{"compound": "H₂ZrTeO₆", "space_group": "R3̄, No. 148", "system": "pressure: 8 GPa", "method": "HSE06@PBE", "calculated lowest direct bandgap [eV]": 5.398}
{"compound": "Zr2HfTiO8", "space_group": "P1", "system": "+0.5% biaxial strain in the (100) plane", "method": "LDA", "calculated lowest direct bandgap [eV]": 2.927}
{"compound": "Na3PS4", "space_group": "I-43m", "method": "HSE06@PBE", "calculated lowest direct bandgap [eV]": 3.342, "experiment": "Na3PS4 (P-421c): band gap = 4.05 eV (powder, UV-vis diffuse reflectance)"}
{"compound": "Al₂GaIn₂As₅", "space_group": "R3m, No. 160", "system": "biaxially strained by -3% in the (112̄0) plane", "method": "PBE0", "calculated lowest direct bandgap [eV]": 1.649}
{"compound": "Ta₂O₅", "space_group": "Pmmn, No. 59", "system": "biaxially strained by +1.5% in the (010) plane", "method": "PBE", "calculated lowest direct bandgap [eV]": 3.105, "experiment": "unstrained Ta2O5 (Amm2): band gap = 4.0 eV (powder, diffuse reflectance)"}
{"compound": "ZnS", "space_group": "P4₂/mnm, No. 136", "method": "WC", "calculated lowest direct bandgap [eV]": 2.404, "experiment": "ZnS (F-43m): band gap = 3.7 eV (295 K, optical transmission)"}
{"compound": "In₂SeS", "system": "sheet", "method": "HSE06@PBE", "calculated lowest direct bandgap [eV]": 2.340}
{"compound": "LuTaO4", "space_group": "P-4m2", "system": "at 4.5 GPa", "method": "revPBE", "calculated lowest direct bandgap [eV]": 2.763}
{"compound": "Mg2CdZn3O6", "space_group": "Cm", "system": "+1% biaxial strain in the (001) plane", "method": "HSE06@PBE", "calculated lowest direct bandgap [eV]": 2.536}
{"compound": "α-SnCsI₃", "space_group": "Pm3̄m, No. 221", "method": "B3LYP", "calculated lowest direct bandgap [eV]": 1.510}
{"compound": "ZnO", "system": "+1% uniaxial deformation along [112̄0]", "method": "PBE", "calculated lowest direct bandgap [eV]": 0.703, "experiment": "unstrained ZnO (wurtzite, P63mc): band gap = 3.4 eV (300 K)"}
{"compound": "K2SnGeCl6", "space_group": "Pm", "system": "+1.5% biaxial strain in the (100) plane, other dimensions held", "method": "PBEsol", "calculated lowest direct bandgap [eV]": 2.835}
{"compound": "antiperovskite Ca3SnO", "space_group": "Pm-3m", "system": "+6.75% shear strain between [001] and [110]", "method": "HSE06", "calculated lowest direct bandgap [eV]": 0.196}
{"compound": "TiSrO₃", "space_group": "P4mm, No. 99", "system": "pressure: 1.5 GPa", "method": "GW (G₀W₀@PBE)", "calculated lowest direct bandgap [eV]": 3.729, "experiment": "TiSrO3 (Pm-3m) at ambient pressure: smallest direct gap = 3.74 eV (photoelectrolysis quantum efficiency)"}
{"compound": "SnC", "space_group": "P63mc", "system": "started as P63mc (form 2)", "method": "HSE06+D3(BJ)", "calculated lowest direct bandgap [eV]": 1.484}
{"compound": "1T-SnS₂", "method": "PBEsol", "calculated lowest direct bandgap [eV]": 1.602, "experiment": "smallest direct gap = 2.88 eV (CdI2 type, single crystal, forbidden direct transitions, optical absorption)"}
{"compound": "Sn₃HfO₈", "space_group": "P4̄m2, No. 115", "method": "GW (G₀W₀@PBE)", "calculated lowest direct bandgap [eV]": 2.596}
{"compound": "3R-MoSSe", "system": "+1% uniaxial deformation along [112̄0]", "method": "rev-vdW-DF2", "calculated lowest direct bandgap [eV]": 1.546}
{"compound": "WSSe", "system": "sheet, -1% equibiaxial in-plane strain", "method": "HSE06@PBE", "calculated lowest direct bandgap [eV]": 2.258}
{"compound": "Mo2S3Se", "space_group": "P3m1", "system": "-1.5% biaxial strain in the (0001) plane", "method": "GW (G₀W₀@LDA)", "remark": "doubtful", "calculated lowest direct bandgap [eV]": 2.004}
{"compound": "SnGeO₄", "space_group": "P4̄2₁m, No. 113", "system": "+4.5% shear deformation between [001] and [110]", "method": "GLLB-SC", "calculated lowest direct bandgap [eV]": 2.890}
{"compound": "ZrAl₂O₅", "space_group": "Cmcm, No. 63", "system": "biaxially strained by +1% in the (001) plane", "method": "HSE03", "calculated lowest direct bandgap [eV]": 6.329}
{"compound": "Zn₂As₃I", "space_group": "C2/c, No. 15", "system": "using the Hg₂As₃I cell parameters", "method": "PBE", "calculated lowest direct bandgap [eV]": 1.019}
{"compound": "SnSiO4", "space_group": "Pnc2", "method": "PBE0", "calculated lowest direct bandgap [eV]": 4.659}
{"compound": "zinc-blende ZnSe", "space_group": "F-43m", "system": "-0.5% biaxial strain in the (001) plane", "method": "GW (G₀W₀@PBEsol)", "calculated lowest direct bandgap [eV]": 2.067, "experiment": "unstrained ZnSe (F-43m): band gap = 2.6 eV (300 K)"}
{"compound": "GaInSeTe", "space_group": "P3m1, No. 156", "method": "rev-vdW-DF2", "remark": "doubtful: the gap is so narrow that the bands may be crossed or inverted", "calculated lowest direct bandgap [eV]": 0.149}
{"compound": "MgTlH3", "space_group": "Pm-3m", "system": "+1% biaxial strain in the (110) plane", "method": "HSE06@PBE", "calculated lowest direct bandgap [eV]": 3.657}
{"compound": "LuInTa2O8", "space_group": "P2", "system": "+3% biaxial strain in the (001) plane, other dimensions held", "method": "HSE06@PBE", "calculated lowest direct bandgap [eV]": 5.265}
{"compound": "ZnCdSeTe", "space_group": "Pmm2, No. 25", "method": "PBE+D3(BJ)", "calculated lowest direct bandgap [eV]": 0.470}
{"compound": "cubic GeTe", "space_group": "Fm-3m", "method": "SCAN", "remark": "doubtful: the gap is so narrow that the bands may be crossed or inverted", "calculated lowest direct bandgap [eV]": 0.097}
{"compound": "Ge2SbAsTe5", "space_group": "P3m1", "system": "-1.6% uniaxial strain along [1-100]", "method": "LDA", "calculated lowest direct bandgap [eV]": 0.234}
{"compound": "Cd₂Pb₈S₅Te₅", "space_group": "Cm, No. 8", "system": "+2% uniaxial deformation along [100]", "method": "r2SCAN", "calculated lowest direct bandgap [eV]": 1.182}